Calculated properties

DFT-HSE06 run on CaYS2 (space group C2/m) finished: cell volume per atom = 21.7 A^3/atom
DFT-r2SCAN run on Zr3TiW2Si4 (space group Amm2) finished: cell volume per atom = 16.5 A^3/atom
DFT-PBEsol run on W2PdPt5 (space group C222) finished: cell volume per atom = 14.9 A^3/atom
DFT-r2SCAN run on La6PS5 (space group C2/m) finished: cell volume per atom = 25.9 A^3/atom
DFT-PBEsol run on Ag2GaBS4 (space group I-4) finished: cell volume per atom = 18.3 A^3/atom
DFT-PBEsol run on Bi2Si2O7 (space group C2/m) finished: cell volume per atom = 13.9 A^3/atom
r2SCAN+rVV10 run on CaCuO2 (space group Cmmm) finished: cell volume per atom = 11.9 A^3/atom
DFT-PBEsol run on iron(II) diphosphate (space group C2/m) finished: cell volume per atom = 10.9 A^3/atom; vs experimental value: Fe2P2O7 (P21/c): volume = 11.11 Å³/atom (298 K, diffraction)
MACE-MPA-0+D3(BJ) (machine-learned potential) run on Ca2TiPb3O10 (space group P-1) finished: cell volume per atom = 13.9 A^3/atom
r2SCAN+D3(BJ) run on Ta2W2O11 (space group R-3m) finished: cell volume per atom = 15.4 A^3/atom
PET-OMat-S (machine-learned potential) run on BeHg3S2Te2 (space group Cm) finished: cell volume per atom = 28.1 A^3/atom
SevenNet-0 (machine-learned potential) run on PdNi5 (space group P-62m) finished: cell volume per atom = 11.6 A^3/atom
DFT-PBEsol run on HgPbTe2 (space group P4/mmm) finished: cell volume per atom = 30.4 A^3/atom
PET-OMAD-S (machine-learned potential) run on Zr7ScPb8 (space group Cm) finished: cell volume per atom = 24.0 A^3/atom
PET-MAD-S 1.6 (machine-learned potential) run on Ba3SbClBr2 (space group P4/mmm) finished: cell volume per atom = 43.6 A^3/atom
DFT-PBEsol run on Mg2HgSe2Te (space group Cmc21) finished: cell volume per atom = 29.0 A^3/atom
PET-OMat-S (machine-learned potential) run on Ti2HfIr2CoAl2 (space group P-4m2) (remark: doubtful: it relaxed to a cell whose proportions differ from the given one's by over 8%) finished: cell volume per atom = 15.2 A^3/atom
DFT-r2SCAN run on Mg4In4Ga (space group Cm) finished: cell volume per atom = 22.6 A^3/atom
PET-MAD-S 1.6 (machine-learned potential) run on BaCaAu2 (space group Fm-3m) finished: cell volume per atom = 28.1 A^3/atom
optPBE-vdW run on Nb8NiPt3 (space group C2/m) finished: cell volume per atom = 16.9 A^3/atom
DFT-r2SCAN run on Cu3AgAl4O8 (space group R-3m) finished: cell volume per atom = 10.2 A^3/atom
MACE-MPA-0 (machine-learned potential) run on tetragonal TlS (space group I4/mcm) finished: cell volume per atom = 28.1 A^3/atom; vs experimental value: volume = 25.76 Å³/atom (diffraction)
r2SCAN+D3(BJ) run on WMo2Se6 (space group Cm) finished: cell volume per atom = 20.5 A^3/atom
r2SCAN+rVV10 run on Zr3B4 (space group Immm) finished: cell volume per atom = 12.1 A^3/atom